Calculated properties

DFT (r2SCAN) run on CsNaAgF6 [C2, monoclinic] finished: volume = 20.2 A^3/atom
r2SCAN+U run on Cu2O(SO4) (copper oxysulfate) [Pnnm, orthorhombic] finished: volume = 12.9 A^3/atom; vs experimental value: Cu2O(SO4) (C2/m): volume = 11.94 Å³/atom (diffraction)
r2SCAN+U run on Tl3UI2F6 [C2/m, monoclinic] finished: volume = 31.1 A^3/atom
DFT (r2SCAN) run on Y8SiP3Se4 [R-3m] finished: volume = 23.8 A^3/atom
DFT (r2SCAN) run on FeRuPtAl [F-43m] finished: volume = 13.7 A^3/atom
DFT (r2SCAN) run on CaYGa [Cmcm] finished: volume = 30.2 A^3/atom
r2SCAN+rVV10 run on Sr2GaBr [P2_1/m, monoclinic] finished: volume = 31.5 A^3/atom
r2SCAN+rVV10 run on Sr2AgBi [Fm-3m] finished: volume = 31.7 A^3/atom
DFT (r2SCAN) run on Ti2IrAl [F-43m] finished: volume = 15.1 A^3/atom
r2SCAN+rVV10 run on Fr2Hg3Po2 [C2/m, monoclinic] finished: volume = 41.5 A^3/atom
r2SCAN+rVV10 run on SrYMnSe4 [P2_1/m, monoclinic] finished: volume = 25.1 A^3/atom
r2SCAN+U run on Mn3Sb(PO4)4 [Pm, monoclinic] finished: volume = 11.9 A^3/atom
DFT (r2SCAN) run on Ba2SrMg2 [Cmmm, orthorhombic] finished: volume = 45.1 A^3/atom
DFT (r2SCAN) run on Ni3Cu2Ge [Cmmm] finished: volume = 11.2 A^3/atom
r2SCAN+rVV10 run on Tl3MnSb2Te6 [C2/m, monoclinic] finished: volume = 31.4 A^3/atom
DFT (r2SCAN) run on Nb2Pd9Te [P4/mmm] finished: volume = 16.0 A^3/atom
DFT (r2SCAN) run on ordered Hf0.25Zr0.75Zn [P4/mmm, tetragonal] finished: volume = 18.2 A^3/atom
DFT (r2SCAN) run on Dy2Co3Si5 [Ibam] finished: volume = 14.6 A^3/atom; vs experimental value: Dy2Co3Si5 (C2/c): volume = 14.69 Å³/atom (diffraction)
DFT (r2SCAN) run on Mn2AuC [P6_3/mmc, hexagonal] finished: volume = 12.3 A^3/atom
DFT (r2SCAN) run on SrPt5Si2 [Immm] finished: volume = 17.1 A^3/atom
DFT (r2SCAN) run on CoFeS4 [P2/m, monoclinic] finished: volume = 13.9 A^3/atom
DFT (r2SCAN) run on NaBi3O4Cl2 [Amm2, orthorhombic] finished: volume = 18.5 A^3/atom
r2SCAN+U+rVV10 run on CsZn2CrBr8 [R-3, rhombohedral] finished: volume = 29.1 A^3/atom
r2SCAN+rVV10 run on RbTl4Cl5 [Immm, orthorhombic] finished: volume = 32.7 A^3/atom